Ag3 Ga2 Sc2 (space group Cmmm), (100) surface plane, slab thickness = 10.3 Å; r²SCAN; D(E) averaged from about 0.2 eV below to about 0.2 eV above EF 0.566 states/eV per atom
LaSnSbO6 (space group P312); MACE-MPA-0 (machine-learned potential); softest optical mode frequency at q = 0 (negative if unstable) 113.3 cm⁻¹
cubic spinel cadmium indium oxide, Mg-for-In substitution, Mg doping level: 25%; HSE; calculated width of the largest electronic gap close to EF 2.264 eV; calculated HOMO-LUMO gap 0.000 eV; net magnetic moment of the simulation cell (spin only) 1 Bohr magnetons; largest single-site spin moment (m_max) 0.132 Bohr magnetons
Al5 Ir1 Rh4 (space group P4/mmm), neutral Al on the Ir site, 40-atom cell, chemical potentials of the pure elements; HSE (remark: doubtful: it includes the strain energy of another functional's geometry); formation enthalpy 3.01 eV
C4 Hf2 Ta1 V1 (space group R3̄m), neutral missing vanadium atom, 32-atom cell, chemical potentials of the pure elements; r2SCAN+SOC (remark: doubtful: it includes the strain energy of another functional's geometry); formation enthalpy 6.55 eV
Ag1 Pt8 (space group I4/mmm); r²SCAN; ΔHf 0.04 eV per atom
Al1 Ir1 Rh1 Zn1 (space group F4̄3m); r2SCAN+SOC; D(E) averaged from about 0.2 eV below to about 0.2 eV above EF 0.245 states/eV per atom; average electron speed at the Fermi level 9.071 10⁵ m/s
H1 K1 Rb2 Te1 (space group P4/mmm), Bi-for-Te substitution, 1/8 substitution; r²SCAN; net magnetic moment of the simulation cell (spin only) 1 Bohr magnetons; largest single-site spin moment (m_max) 0.691 Bohr magnetons
Hf1 In2 Mn1 S6 Ti1 (space group C2); r²SCAN; largest single-site spin moment (m_max) 4.333 Bohr magnetons; ΔE_mix vs. C2/m In₂MnHf₂S₆ and C2/m In₂MnTi₂S₆ 3.977 meV atom⁻¹
Ba2 La1 Nb1 O6 (space group P2₁/c), neutral missing Ba atom, supercell of 40 atoms; r²SCAN; largest single-site spin moment (m_max) 0.533 Bohr magnetons
H2V2O5 (space group C2/m); r2SCAN+D3(BJ); D(E) averaged from about 0.2 eV below to about 0.2 eV above EF 0.190 states/eV per atom; spin polarisation near the Fermi level 100 %; largest single-site spin moment (m_max) 0.869 Bohr magnetons
Ag1 Au9 In2 (space group P4/mmm), Co-for-Au substitution (site 2 of 4), 1/18 substitution; GGA-PBEsol; D(E) averaged from about 0.4 eV below to about 0.4 eV above EF 0.383 states/eV per atom; spin polarisation near the Fermi level -14.80 %; net magnetic moment of the simulation cell (spin only) 1.323 Bohr magnetons; largest single-site spin moment (m_max) 1.288 Bohr magnetons
K2 Mg1 Sn1 Te4 (space group I4̄2m); SOGGA; effective mass of electrons 0.30 mₑ
Co3 Si1 (space group I4/mcm); SevenNet-0 (machine-learned potential) (remark: doubtful); ΔHf -0.30 eV per atom
Ni2 S2 Se1 Sn1 (space group C2/m); GGA-PBEsol; crystal density 6.158 g/cc; average nearest-neighbour interatomic distance 2.319 angstrom; lattice parameter a 12.10 angstrom; cell length b 6.708 angstrom; length of lattice vector c 5.040 angstrom; angle between the a and c axes of the conventional cell 91.63 °
ordered Rb₀.₅K₂.₅P (space group P3m1), (112̄0) surface plane, slab thickness = 11.3 Å; HSE; average nearest-neighbour interatomic distance 3.264 angstrom; distance between the top and bottom atomic planes of the slab 10.45 angstrom; minimum nearest-neighbour distance 3.114 angstrom
ordered La₂Te₀.₇₅S₂.₂₅ (space group C2); HSE; calculated bandgap 2.35 eV
Ni2 Pd13 (space group P1̄), (010) surface plane, slab thickness = 12.6 Å; r²SCAN; work function Φ 4.80 eV
TiCoNiZn (space group F-43m), (110) surface, 8.1 Å film; DFT-LDA (remark: doubtful: it includes the strain energy of another functional's geometry); surface formation energy 2.23 J/m²
ordered CdSe₀.₂Te₀.₈ (space group Imm2), (010) surface plane, slab thickness = 11.3 Å; HISS; calculated direct gap Eg,dir 2.215 eV [observed: bulk CdSe0.2Te0.8 (alloy, F-43m): band gap 1.43 eV (photoluminescence)]
cubic lanthanum(III) oxide (space group Ia3̄), Eu-for-La substitution (site 1 of 2), 1/16 substitution; r²SCAN (remark: doubtful: it includes the strain energy of another functional's geometry); ΔE_sub 1.38 eV
B1 C3 Mo4 Ta2 (space group Amm2); HSE (remark: doubtful: it includes the strain energy of another functional's geometry); ΔE_mix vs. P4/mbm TaMo₂B₂ and P4/mbm TaMo₂C₂ 26.16 meV atom⁻¹
Sb2 Se1 Y3 (space group P3̄m1), (112̄0) surface plane, slab thickness = 6.4 Å; GGA-PBEsol; D(E) averaged from about 0.2 eV below to about 0.2 eV above EF 0.530 states/eV per atom
ordered Mg₁.₅Zn₁.₅PdAu₂ (space group Imm2); GGA-PBEsol; isotropic aggregate VS 1.476 km/s; ΘD (elastic) 199.3 K